Q: What does r2SCAN meta-GGA give for the platinum nickel oxide PtNi$_{3}$O$_{6}$ (No. 146) (+1% biaxial strain in the (0001) plane)?
A: The total magnetic moment per atom is 0.00 μB per atom.

Task: estimate the DFT-LDA result for intermetallic Co$_{2}$FeSn (No. 123).
Answer: total magnetic moment per atom 1.30 μB per atom
When Co2FeSn (Fm-3m) is measured, the saturation moment per atom is 1.295 μB (film, 5 K, magnetometry).

Q: What does r²SCAN+rVV10 give for Cr2RhAu5 (I4/mmm)?
A: The total magnetic moment per atom is 1.04 μB per atom.

Task: estimate the r2SCAN meta-GGA result for the europium iridium germanide EuIrGe$_{2}$ (No. 166).
Answer: total magnetic moment per atom 1.69 μB per atom

Q: What does HSE06 hybrid DFT give for intermetallic Eu$_{4}$PtPd (No. 12)?
A: The total magnetic moment per atom is 4.73 μB per atom.

Q: What does GGA-PBEsol give for the chromium aluminum carbide Cr$_{2}$AlC (No. 12)?
A: The total magnetic moment per atom is 0.33 μB per atom.

Q: What does r2SCAN meta-GGA give for Ti$_{3}$NbC$_{2}$N$_{2}$ (No. 25)?
A: The total magnetic moment per atom is 0.20 μB per atom.

Task: estimate the DFT-LDA result for intermetallic Ta$_{2}$Fe$_{2}$MoNi (No. 12).
Answer: total magnetic moment per atom 0.13 μB per atom

Task: estimate the optB88-vdW result for intermetallic MnFe$_{2}$Co (No. 166).
Answer: total magnetic moment per atom 2.35 μB per atom

Task: estimate the mBEEF result for Ba$_{2}$Au$_{2}$CoO$_{2}$Se$_{2}$ (No. 139).
Answer: total magnetic moment per atom 0.30 μB per atom

Task: estimate the GGA-PBEsol result for Fe3Al2Si (P4/mmm) (remark: doubtful: it relaxed to a cell whose proportions differ from the given one's by over 8%).
Answer: total magnetic moment per atom 0.15 μB per atom

Q: What does PBE0 give for CaFeOTe (No. 11)?
A: The total magnetic moment per atom is 0.00 μB per atom.